Computed values

beta-tritin tetranitride (P63/m) by r²SCAN -> volume 16.7 Å³/atom
Pd5InAs (P4/mmm), +1.5% biaxial strain in the (001) plane by GGA-PBEsol -> volume 16.1 Å³/atom
Mo4S3Se4Te (Cm), uniaxial strain ∥ [010]: -0.8% by PBE+D3(BJ) -> volume 19.3 Å³/atom
scandium orthoaluminate (R3c), 2.5 GPa by LDA -> volume 9.3 Å³/atom; vs observed: ScAlO3 (Pnma) at ambient pressure: volume = 9.30 Å³/atom (293 K, diffraction)
InGa3PAs3 (Pmm2), uniaxial strain ∥ [010]: -1.5% by GGA-PBE -> volume 24.2 Å³/atom
Ag3In3SnSb (silver indium tin antimonide) (Pm), biaxially strained by -2.4% in the (010) plane by GGA-PBE -> volume 24.5 Å³/atom
TaCrN2 (tantalum chromium nitride) (P4/mmm), biaxially strained by +1.5% in the (001) plane by GGA-PBEsol -> volume 9.9 Å³/atom
InCu7O4 (C2/m) by r²SCAN -> volume 14.1 Å³/atom
hcp yttrium, 6 GPa by PET-MAD-S 1.6 (machine-learned potential) -> volume 28.9 Å³/atom; vs observed: Y (P63/mmc) at ambient pressure: volume = 33.79 Å³/atom (diffraction)
PtPb3Se3Te (P4/mmm) by r²SCAN -> volume 27.3 Å³/atom
TiPd6Ge3Si3 (P-6m2) by PET-OMat-S (machine-learned potential) -> volume 16.1 Å³/atom
InGaAsSb (Pmm2), biaxially strained by +2.4% in the (001) plane by GGA-PBE -> volume 30.6 Å³/atom
scandium orthotantalate (P-4m2) by LDA -> volume 10.1 Å³/atom
KZnWNbO6 (F-43m) by r²SCAN -> volume 12.3 Å³/atom
NiAs-type molybdenum mononitride (P63/mmc), uniaxial strain ∥ [1-100]: -1.5% by GGA-PBE -> volume 10.0 Å³/atom; vs observed: unstrained MoN (P63mc): volume = 10.01 Å³/atom (diffraction)
SnGeSb4Se8 (C2/m) by rVV10 -> volume 27.6 Å³/atom
WSeTe (P63mc), +1% uniaxial strain along [11-20] by PBE+D3(BJ) -> volume 22.1 Å³/atom
Ge2ZrNbO6 (Pmm2) by GGA-PBEsol -> volume 13.4 Å³/atom
Co3Nb2O8 (cobalt niobium oxide) (C2/c) by PBE+U -> volume 12.8 Å³/atom
Mo3ReS8 (molybdenum rhenium sulfide) (Imm2), biaxially strained by -0.5% in the (010) plane by vdW-DF -> volume 19.8 Å³/atom
tin monocarbide (P63mc), uniaxial strain ∥ [1-100]: -2.4% by PET-MAD-S 1.6 (machine-learned potential) -> volume 15.9 Å³/atom
CuMn2BiSe4 (copper manganese bismuth selenide) (Cm) by GGA-PBEsol -> volume 23.9 Å³/atom
YBi2O4Cl (P4/mmm), uniaxial strain ∥ [001]: +2.25% by PET-MAD-S 1.6 (machine-learned potential) -> volume 17.0 Å³/atom; vs observed: unstrained YBi2O4Cl (P4/mmm): volume = 16.46 Å³/atom (diffraction)
GeSiN2O (Cm) by CHGNet 0.3.0+D3(BJ) (machine-learned potential) -> volume 12.6 Å³/atom
W-Mo compound WMo (Cmmm), biaxially strained by +2% in the (001) plane by LDA -> volume 15.6 Å³/atom
cubic perovskite barium metastannate, uniaxial strain ∥ [001]: -1.5% by PBE+SOC -> volume 14.6 Å³/atom; vs observed: unstrained BaSnO3 (Pm-3m): volume = 13.87 Å³/atom (diffraction)
hafnium titanate (C2), biaxially strained by +1% in the (001) plane by optB88-vdW -> volume 13.1 Å³/atom
anatase titanium(IV) oxide (I41/amd), biaxially strained by +1.2% in the (001) plane by MACE-MPA-0 (machine-learned potential) -> volume 11.9 Å³/atom; vs observed: unstrained TiO2 (I41/amd): volume = 11.37 Å³/atom (298 K, diffraction)
RuCoNi2Si8 (ruthenium cobalt nickel silicide) (P2/m), biaxially strained by -3% in the (001) plane by PET-OMat-S (machine-learned potential) -> volume 13.4 Å³/atom
Li-Rh-In compound LiRhIn2 (Fm-3m) by LDA+SOC -> volume 16.1 Å³/atom
silicon(IV) oxide (C2), biaxially strained by +0.75% in the (001) plane by GGA-PBE -> volume 17.7 Å³/atom; vs observed: unstrained SiO2 (P3221): volume = 12.57 Å³/atom (diffraction)
Rb3K3Ag2O2 (P-4m2) by PBE+D4 -> volume 33.3 Å³/atom